## lanthanum yttrium selenide La5YSe4 [I4/m]
r2SCAN meta-GGA results
ΔH_f: -1.50 eV per atom

## As3 B6 P1 Sb2 [P3m1]
WC results
calculated energy gap: 0.34 eV

## ordered In0.25Ga0.5Al0.25Sb [Fmm2]
GGA-PBEsol results
onset of the high-absorption region (α ≥ 10/μm): 1.351 eV
power reflection coefficient at 589 nm: 43.80 %
index of refraction at 589 nm: 4.123
extinction coefficient k at 589 nm: 1.761
index of refraction at 193 nm: 0.729
extinction coefficient k at 193 nm: 2.129

## hexagonal NbB2
HSE06 hybrid DFT results
Debye temperature from elastic constants: 883.7 K
expt.: Debye temperature 846 K (polycrystal, calorimetric, low-temperature specific heat)